Calculated properties

Crystal & Space group & experiment & Theory & Remark & Elastic constant C44 [GPa] & Poisson's ratio (Hill average) & Vickers hardness (empirical estimate) [GPa] & Longitudinal speed of sound in a polycrystal [km/s] & Transverse speed of sound in a polycrystal [km/s] & Elastic Debye temperature [K] \\
\hline
wurtzite InAs & P63mc & InAs (F-43m): Poisson's ratio 0.28 (polycrystal), Knoop hardness 4.22 GPa, longitudinal speed of sound 4.35 km/s, transverse speed of sound 2.35 km/s; InAs (zincblende, F-43m): Debye temperature 251 K (calorimetric, low-temperature limit) & WC & doubtful & 19.72 & 0.317 & 3.488 & 3.968 & 2.054 & 223.4 \\